First-principles data

compound  space group  case  functional  remark  result  expt.
MoO3 (molybdenum trioxide)  Cmcm, #63  -0.5% uniaxial strain along [010]  BEEF-vdW  doubtful: it relaxed to a cell whose proportions differ from the given one's by over 8%  computed smallest direct gap 0.977 eV  MoO3 (orthorhombic alpha-MoO3, Pnma): smallest direct gap 3.2 eV (nanostructure, diffuse reflectance spectroscopy)
C8H8I4  P2_1/c, #14  on the lattice of C8H8Br4  HSE06+D3  -  computed smallest direct gap 3.483 eV; hole mass (harmonic mean over directions) 0.997 m_e  -
Zn3Be2Se3Te2  R3m, #160  -  r2SCAN  -  computed smallest direct gap 1.407 eV  -
C9H8ClNO3  P-1, #2  at 6 GPa  evGW0@r2SCAN  -  computed smallest direct gap 5.293 eV  -